DFT results

Calculations on zinc-blende cadmium selenide with PET-OMAD-S (machine-learned potential) yield a volume of 28 Å³ per atom. In experiments on CdSe (P63mc), the volume is 28.05 Å³/atom (diffraction).
With DFT-PBEsol, we obtain for vacancy-ordered double perovskite Cs2TeCl6 (space group Fm-3m) (remark: without LO-TO splitting) an ω_max(Γ) of 279 cm⁻¹. Measurements on it find a highest zone-centre phonon of 286 cm⁻¹ (powder, Raman).